First-principles data

r2SCANh predicts that As1 In7 S48 Sc24 [R3, rhombohedral] has a calculated SOC-corrected band gap of 2.25 eV, a volumetric mass density of 3.40 g/cc and a decomposition energy ΔEd (compound minus competing phases) of 52 meV/atom.
When O1 Sn1 (P4/nmm) is measured, the smallest direct gap is 2.5 eV. vdW-DF3-opt2 predicts that O1 Sn1 [Cmce, orthorhombic] has a calculated Eg^dir of 1.68 eV.
HSE06 hybrid DFT gives Ca26 F54 Mn1 [Fm-3m, cubic] a calculated energy band gap of 7.33 eV.
r2SCAN+U predicts that the (11-20) Mn3 O6 W1 surface [R-3, rhombohedral] has a ΔE_ads(CO) at a metal/metalloid cation site of -0.56 eV.
the study of adsorption in HSE06+D4 (starting from r2SCAN's structures) predicts that the (111) surface of CaIr2B2 [Fddd] (slab: large) has an energy change on sulfur adsorption using the HSE06 hybrid functional with Grimme's D4 dispersion of -2.56 eV.
r2SCAN meta-GGA gives Fe2 Ir3 [R-3m, rhombohedral] a volumetric mass density of 16.92 g/cc, a decomposition energy ΔEd (compound minus competing phases) of 88 meV/atom, a cohesive energy per atom of 6.22 eV per atom and a DOS(EF) of 0.88 per eV per atom.
r2SCAN+rVV10 gives the (100) Gd1 H1 S2 surface [P21/c, monoclinic] an ionization potential (IP) of 5.99 eV.
a search for hops corrected in HSE06 (with a learned potential, which alone relaxed some or all structures) gives double perovskite Ca2ZnWO6 (ion: Cu, by: interstitial, directions: 1) a copper interstitial migration energy along the most favorable pathway (HSE06) of 0.734 eV.
r2SCAN meta-GGA gives cubic Mg2Si a hydrogenic acceptor level depth EA − EV of 15.5 meV, an acceptor Bohr radius of 23.7 Å, a hydrogenic donor ionization energy ED of 10.2 meV, an effective donor Bohr radius aD of 35.7 Å and a static relative permittivity εr screening a point charge of 19.5.
r2SCAN meta-GGA predicts that the (10-2) surface of BiTa3O9 [P21/m] has a surface formation energy of 0.74 J/m².
r2SCAN meta-GGA gives Al1 Fe3 Mn4 [Immm, orthorhombic] an average volume per atom of 12.7 Å^3/atom.
HSE06 hybrid DFT predicts that Co1 Fe4 O8 Zn1 [R3m, rhombohedral] has a calculated Eg^dir of 2.14 eV.
In experiments on MgAl2S4 (Pnma), the band gap is 4.33 eV (single crystal, 13 K, optical absorption). GW (G0W0@r2SCAN) gives spinel MgAl2S4 a calculated energy band gap of 4.25 eV.
RPBE gives As1 K1 Pt1 [P213, cubic] (face: (1 0 0)) (remark: on (100)) a zero-charge potential calculated with the RPBE functional of -1.74 V and an electrochemical double layer capacitance per unit area at the RPBE level of 15.4 μF/cm².
r2SCAN meta-GGA predicts that Mn2 O7 Sc2 [Fd-3m, cubic] has a formation energy of -2.88 eV per atom.
Experiment gives Al1 Co2 Mn1 (alloy, Pm-3m) a formation enthalpy of -110.4 kJ/mol (298 K, high-temperature direct synthesis calorimetry). r2SCAN meta-GGA gives Al1 Co2 Mn1 [P4/mmm, tetragonal] a formation energy of -0.32 eV per atom.
r2SCAN meta-GGA predicts that O4 Sn1 Zr1 [Cmmm, orthorhombic] has a volumetric mass density of 6.06 g/cc, a decomposition energy ΔEd (compound minus competing phases) of 41 meV/atom and a cohesive energy per atom of 6.15 eV per atom.
r2SCAN+rVV10 predicts that Hg4 S1 Se3 [Pmn21, orthorhombic] has an elongation ratio of the Wulff shape of 1.51, a flatness of the equilibrium crystal habit of 1, a weighted surface energy of the Wulff shape of 0.30 J/m², a formation energy of a 5 nm nanoparticle of -0.148 eV per atom and a sphericity of the equilibrium crystal shape of 0.92.
HSE06 hybrid DFT predicts that Ba3 C3 Ir1 N3 [P63/m, hexagonal] has a calculated Eg^dir of 1.75 eV, a calculated SOC-corrected band gap of 1.18 eV, a volumetric mass density of 5.29 g/cc and a decomposition energy ΔEd (compound minus competing phases) of -109 meV/atom.
In the lab, NiTe2 (P-3m1) shows a volume of 22.94 Å³/atom (diffraction). r2SCAN+rVV10 gives 1T-NiTe2 [P-3m1, trigonal] an average volume per atom of 22.7 Å^3/atom.
r2SCAN meta-GGA gives Al1 Sn1 V6 [Pm-3, cubic] a volumetric mass density of 6.22 g/cc, a decomposition energy ΔEd (compound minus competing phases) of 59 meV/atom, a cohesive energy per atom of 4.51 eV per atom and a DOS(EF) of 0.81 per eV per atom.
HSE06 hybrid DFT gives TlIn2GaTe4 [I222] a calculated energy band gap of 0.53 eV.
r2SCAN meta-GGA predicts that Al1 B6 Bi1 O18 Sr6 [R-3, rhombohedral] has an average volume per atom of 12.3 Å^3/atom.
HSE06 hybrid DFT gives Mg2 S2 Te1 Zn1 [Cmc21, orthorhombic] a formation energy of -1.20 eV per atom.